First-principles data

compound, symmetry, case, theory, remark, calculated smallest direct gap [eV], observed
Cu₃TeS₃Cl, "R3m, no. 160", -1.6% biaxial strain parallel to (10-10), GGA-PBE, -, 0.856, -
Mg₂CdZnO₄ (magnesium cadmium zinc oxide), "P4mm, no. 99", -0.8% uniaxial deformation along [110], GGA-PBEsol, -, 2.060, -
CuPt-ordered InGaAs2, R3m, -, PBE+SOC, doubtful: the gap is so narrow that the bands may be crossed or inverted, 0.064, "Ga0.5In0.5As (alloy, F-43m): band gap 0.75 eV"
ordered Ga₀.₅Al₀.₅Sb, "P-4m2, no. 115", -, HSE06@PBE, -, 0.926, -
tungsten triselenide (WSe₃), "P4/ncc, no. 130", -0.5% biaxial strain parallel to (001), optB88-vdW, -, 0.467, -
stannic sulfide (SnS₂), "I4/m, no. 87", +1.5% uniaxial deformation along [001], DFT-LDA, doubtful: the gap is so narrow that the bands may be crossed or inverted, 0.077, "unstrained SnS2 (CdI2 type (C6), P-3m1): smallest direct gap 2.88 eV (direct transition, optical absorption)"
cubic zirconium(IV) oxide, "Fm-3m, no. 225", -, MS2, -, 4.157, "ZrO2 (monoclinic, P21/c): smallest direct gap 5.3 eV (electron energy loss spectroscopy)"
ordered W₀.₂Mo₀.₈S₂, "Cm, no. 8", +1% biaxial strain parallel to (100), GFN1-xTB (tight binding), -, 1.459, "W0.2Mo0.8S2 (alloy, P63/mmc): optical gap 1.82 eV (monolayer, PL emission energy, photoluminescence)"
rocksalt magnesium selenide, "Fm-3m, no. 225", +2.4% biaxial strain parallel to (111), GW (G0W0@PBE), -, 3.408, "unstrained MgSe (zinc blende, F-43m): band gap 4.05 eV (300 K)"
ordered PbS₀.₅Se₀.₅, "R-3m, no. 166", -, GGA-PBEsol, -, 0.179, "PbS0.5Se0.5 (alloy, Fm-3m): band gap 0.33 eV (300 K)"
Na₂CoGaO₄ (sodium cobalt gallium oxide), "C2/m, no. 12", -, GGA-PBEsol, -, 1.097, -
Li₂AsBiO₆, "R3, no. 146", -, mBJ, -, 2.902, -
cristobalite-type boron orthophosphate, "I-4, no. 82", -, SCAN, -, 8.283, -
tetragonal bismuth(III) oxyiodide, -, -, DFT-LDA, -, 1.696, "smallest direct gap 1.94 eV (298 K, optical absorption)"
caesium lead bromide (CsPbBr₃), "Amm2, no. 38", -, HSE06@PBE, "doubtful: the k-mesh, or the interpolation on it, may be too coarse", 2.550, -
ScGa₂AlO₆ (scandium gallium aluminum oxide), "R3, no. 146", -, DFT-LDA, -, 3.692, -
ScInGa₂O₆ (scandium indium gallium oxide), "P3m1, no. 156", +1% biaxial strain parallel to (0001), mBJ, -, 3.979, -
NaMgBi intermetallic, "P4/nmm, no. 129", -, PBEsol+D3(BJ)-ATM, -, 0.325, -
barium ditelluride (BaTe₂), "I4/mcm, no. 140", -, GGA-PBE, -, 1.129, -
In₅GaTe₂Se₄, "P3m1, no. 156", +3.6% biaxial strain parallel to (0001), HSE06@PBE, doubtful: the gap is so narrow that the bands may be crossed or inverted, 0.142, -
FeSi-type RuGe, -, -2% uniaxial deformation along [110], HSE06@PBE, doubtful: the gap is so narrow that the bands may be crossed or inverted, 0.218, "unstrained RuGe (B20 cubic, P213): band gap 0.15 eV (ceramic, electrical resistivity)"
Ag₃AuI₄ (silver gold iodide), "P3m1, no. 156", -0.5% biaxial strain parallel to (0001), PBE0@PBE, -, 2.567, -
β-lithium orthoarsenate, -, +1.2% uniaxial deformation along [001], HSE06@PBE, -, 6.246, -
Tl2TeI6, Fm-3m, -, vdW-DF, -, 1.547, Tl2TeI6 (P21/c): optical gap 1.47 eV (optical)
gamma-CuI, F-43m, at 8 GPa, GGA-PBE, -, 1.540, "CuI (γ, F-43m) at ambient pressure: band gap 3.1 eV (direct)"
Si2GeO6, C222, -, SCAN, -, 5.286, -
aluminum orthoniobate (AlNbO₄), "P-4m2, no. 115", -, GGA-PBE, -, 2.150, -
double perovskite dicesium sodium yttrium hexachloride, -, -, HSE06@PBE, -, 6.737, -
GeSi₅, "P3m1, no. 156", +1% uniaxial deformation along [0001], GFN1-xTB (tight binding), -, 1.036, -
Ge4NH4I, -, sheet, revPBE, -, 1.342, -
Mg₂GeSiN₄, "Pc, no. 7", -0.8% uniaxial deformation along [100], GGA-PBEsol, -, 3.564, -
TaNbO₅ (tantalum niobium oxide), "Pmm2, no. 25", -2% biaxial strain parallel to (100), HSE06@PBE, -, 4.407, -